First-principles data

As measured, Ag2O (Pn-3m) has a cohesive energy of 849.32 kJ/mol (enthalpy of atomisation at 298.15 K). As measured, Ag2O (cubic, Pn-3m) has a density of 7.143 g/cm³ (289.8 K). disilver oxide (Ag2O) [P42/mmc, tetragonal] was studied in DFT (PBE), where its density equals 8.72 g/cm3, its ΔE vs. competing phases equals 112 meV atom⁻¹, its atomization energy per atom equals 2.70 eV atom⁻¹ and its density of states at the Fermi level equals 0.29 per eV per atom.
Within DFT (PBE), silver chromium disulfide (AgCrS2) [R-3m, rhombohedral] is found to have a net spin moment of 0.00 Bohr magnetons per atom.
KCuBr2Cl [I4/mcm, tetragonal] was studied in r²SCAN+rVV10 (remark: the magnetic order is undecided), where its maximum on-site magnetic moment equals 0.25 μ_B, its saturation magnetic polarisation J_s equals 0.00 T, its magnitude of the spin polarisation P at the Fermi energy equals 0.0 % and its energy of the lowest non-ferromagnetic order relative to the ferromagnetic state equals -2.2 meV per magnetic atom.
Within r²SCAN+U, Li2CrMoO4 [Imma, orthorhombic] is found to have a maximum on-site magnetic moment of 2.45 μ_B, a saturation magnetic polarisation J_s of 0.00 T and an energy of the lowest non-ferromagnetic order relative to the ferromagnetic state of -150.8 meV per magnetic atom.
Measurements on Ba2SnO4 (I4/mmm) find a volume of 16.17 Å³/atom (diffraction). Ruddlesden-Popper Ba2SnO4 [I4/mmm] was studied in r²SCAN+rVV10, where its cell volume per atom equals 16.2 A^3/atom.
Within PBEsol+DMFT at 600 K, paramagnetic, Mn2O(BO3) [P21/c, monoclinic] is found to have a maximum root-mean-square z component of the instantaneous local moment in DMFT of 4.86 μ_B, a largest dynamically screened local magnetic moment along a single axis in the paramagnetic phase (DMFT) of 4.8 μ_B and a paramagnetic bandgap E_g calculated with DMFT of 2.5 eV.
LiAlSiS4 [I-4] was studied in r²SCAN+rVV10, where its cell volume per atom equals 20.9 A^3/atom.
Within r2SCAN meta-GGA, Zr2AlSi [P21/m, monoclinic] (no spin) is found to have a density of 5.24 g/cm3, an atomization energy per atom of 5.69 eV atom⁻¹ and a density of states at the Fermi level of 0.46 per eV per atom.